Calculated properties

Crystal, Symmetry, System, Method, Result, measured
YMn4Fe8, Fmm2, -, r2SCAN, E_f 0.03 eV atom⁻¹, -
KCrTe2, Fd-3m, -, r2SCAN+rVV10, theoretical density 5.03 g/cm³; formation energy with respect to competing phases 66 meV per atom; E_coh 3.16 eV atom⁻¹, -
Na2HfSiO5, Pna2_1, spin-restricted, r2SCAN, volume per atom 13.7 Å³ per atom, -
AgTaS3, Pnma, -, r2SCAN, volume per atom 22.9 Å³ per atom, AgTaS3 (Cmc21): volume = 18.39 Å³/atom (diffraction)